DFT results

## As3Ga4P [P-43m, cubic]
PET-OMat-S+D3(BJ) (machine-learned potential) results
lowest optical phonon at the zone centre (negative if imaginary): 66.36 cm⁻¹

## C2SiV [P3m1, trigonal]
SCAN results
remark: doubtful
density of states within about 0.2 eV of the Fermi level: 0.201 states/eV per atom

## B2 CoTi
LDA results
remark: doubtful
longitudinal speed of sound in a polycrystal: 6.024 km/s
transverse speed of sound in a polycrystal: 2.333 km/s
elastic Debye temperature: 342.2 K
expt.: Debye temperature = 400 K (from elastic constants, quoted from Siethoff)

## W2S3Se, sheet
LDA results
calculated band gap: 1.76 eV